Computed values

formula	space group	experiment	functional	result
EuHfO3Cl	C2/m, #12	-	DFT (r2SCAN)	absolute value of the nuclear quadrupole coupling constant of chlorine 3.90 MHz; highest Cl NQR frequency 2.05 MHz
Zr3Mn8Si	Cm	-	DFT (r2SCAN)	shortest Mn–Mn distance 2.47 Å; Mn–Si nearest-neighbor distance 2.84 Å; Zr–Mn nearest-neighbor distance 2.86 Å
CsScUSe5	Cmcm, #63	-	r2SCAN+rVV10	magnetization M 0.00 μ_B/atom
Li3NbO4	Pmn21, #31	-	DFT (r2SCAN)	electron effective mass 6.40 m0
CsHg2Br	P21/m, #11	-	r2SCAN+rVV10	cell volume per atom 37.2 Å^3/atom
Bi7Sb3	R3m, #160	-	r2SCAN+rVV10	Bi 6s contribution to N(EF) in states per eV per Bi atom 0.011; Bi 6p contribution to N(EF) in states per eV per Bi atom 0.080; Sb 5s contribution to N(EF) in states per eV per Sb atom 0.015; Sb 5p contribution to N(EF) in states per eV per Sb atom 0.057
Ti2MoP2	P4/mbm, #127	-	DFT (r2SCAN)	n(Ti 3d) per atom summed over filled states 3.0; barycentre of the filled part of the Ti 3d band referenced to the Fermi energy -2.68 eV; n(Mo 4d) per atom summed over filled states 5.5; barycentre of the filled part of the Mo 4d band referenced to the Fermi energy -2.79 eV; n(P 3p) per atom summed over filled states 3.6; barycentre of the filled part of the P 3p band referenced to the Fermi energy -5.18 eV
SrCa4Au5	P4/mmm	-	DFT (r2SCAN)	cell volume per atom 24.2 Å^3/atom
NiRu2Pt8	C2/m, #12	-	DFT (r2SCAN)	Ru–Pt nearest-neighbor distance 2.67 Å; shortest Pt–Pt distance 2.70 Å; Ni–Pt nearest-neighbor distance 2.71 Å
TiSb2	Pnma, #62	TiSb2 (I4/mcm): volume 21.42 Å³/atom (293 K, diffraction)	DFT (r2SCAN)	cell volume per atom 22.0 Å^3/atom
SrMgMn(PO4)2	P-1, #2	-	r2SCAN+U	absolute value of the nuclear quadrupole coupling constant of magnesium 10.4 MHz; highest Mg NQR frequency 3.11 MHz; EFG tensor eigenvalue Vzz for Mn -4.22 ×10²¹ V/m²; (Vxx − Vyy)/Vzz at the Mn site 0.90; absolute value of the nuclear quadrupole coupling constant of manganese 33.7 MHz; highest Mn NQR frequency 9.06 MHz
C11H9NO4	P21, #4	-	r2SCAN+rVV10	Pugh's ratio B/G 2.72; longitudinal sound velocity 3.68 km s⁻¹; transverse sound velocity 1.83 km s⁻¹; average sound velocity 2.05 km s⁻¹; characteristic Debye temperature Θ 290 K; minimum lattice thermal conductivity 0.92 W/mK